Simulation summary

We ran r2SCAN+rVV10 on CsKCuAs [P2₁/m] and found that its mean Bader basin volume (Cs) is 36.8 Å³, its mean Bader basin volume (K) is 21.9 Å³, its mean Bader basin volume (Cu) is 20.5 Å³ and its mean Bader basin volume (As) is 41.0 Å³.
We ran DFT (r2SCAN) on CaSc₂Mg₃ [P4/mmm] and found that its field gradient Vzz (Ca) is -1.24 ×10²¹ V/m², its field gradient's asymmetry (Ca) is 0.00, its quadrupole coupling size (Ca) is 1.22 MHz, its highest NQR line (Ca) is 0.262 MHz, its field gradient Vzz (Sc) is 1.06 ×10²¹ V/m² and its field gradient's asymmetry (Sc) is 0.00.
When TaNb₄B₆ [Cmmm] is calculated with DFT (r2SCAN), the states at Fermi level with spin-orbit coupling is 0.26 per eV per atom and the cohesive energy with spin-orbit coupling is 7.20 eV/atom.
We ran DFT (r2SCAN) on CaCo₂Ga₉ [P6/mmm] and found that its nearest neighbours (Co–Ga) is 2.25 Å and its nearest neighbours (Ca–Ga) is 3.38 Å.
When TaAgZn₂ [P4/mmm] is calculated with DFT (r2SCAN), the permittivity at 633 nm (ε1) is -3.3 and the permittivity at 633 nm (ε2) is 17.
We ran r2SCAN+rVV10 on Ca₂LaBiN [P4/mmm] and found that its interband ε2 (0.5 eV) is 17, its interband ε2 (0.75 eV) is 13, its interband ε2 (1 eV) is 6.6, its interband ε2 (1.25 eV) is 4.4, its interband ε2 (1.5 eV) is 3.1 and its interband ε2 (2 eV) is 2.3.
When Ba₂PbNpO₆ [C2/m] is calculated with DFT (r2SCAN), the nearest neighbours (Np–O) is 2.07 Å, the nearest neighbours (Pb–O) is 2.48 Å and the nearest neighbours (Ba–O) is 2.66 Å.
When TiV₂Si₆ [C222] is calculated with DFT (r2SCAN), the resistivity times mean free path along worst axis is 21.6 ×10⁻¹⁶ Ω m².
When Mg4Ga2Al5 [P2/m] is calculated with DFT (r2SCAN), the reflectance (450 nm) is 82 %, the reflectance (550 nm) is 82 %, the reflectance (633 nm) is 83 % and the reflectance (650 nm) is 84 %.
When C17H16N2S [P-1] is calculated with r2SCAN+rVV10, the hole mass (at 14° from [01−1]) is 1.9 m_e and the hole mass (at 13° from [011]) is 14 m_e.
We ran DFT (r2SCAN) on wurtzite LaN and found that its electrons per atom (filled shells, La 5d) is 1.7, its band centre from the valence band top (filled shells, La 5d) is -2.15 eV, its electrons per atom (filled shells, La 4f) is 0.2, its band centre from the valence band top (filled shells, La 4f) is -1.55 eV, its electrons per atom (filled shells, N 2p) is 3.9 and its band centre from the valence band top (filled shells, N 2p) is -1.54 eV.
We ran DFT (r2SCAN) on YbAl2 [Fd-3m] and found that its states at the Fermi level per eV per atom of its element (Yb 5d) is 0.56, its states at the Fermi level per eV per atom of its element (Yb 4f) is 1.15 and its states at the Fermi level per eV per atom of its element (Al 3p) is 0.28.
In the lab, SbF3 (Ama2) shows an optical gap of 4.3 eV (UV-vis-NIR absorption edge). When SbF₃ [Imm2] is calculated with r2SCAN + SOC, the r2SCAN gap with the coupling is 5.64 eV.
When Ca9In4 [I4/m] is calculated with DFT (r2SCAN), the bulk modulus is 28 GPa.
When Cs₂Pb(SO₄)₂ [R3̄m] is calculated with DFT (r2SCAN), the formation energy is -1.82 eV/atom.
We ran r2SCAN+rVV10 on C₄H₈Cl₂O₂Sn [P2₁/c] and found that its nearest neighbours (H–C) is 1.09 Å, its nearest neighbours (C–O) is 1.25 Å, its nearest neighbours (C–Cl) is 1.77 Å, its nearest neighbours (Sn–C) is 2.11 Å and its nearest neighbours (Sn–Cl) is 2.39 Å.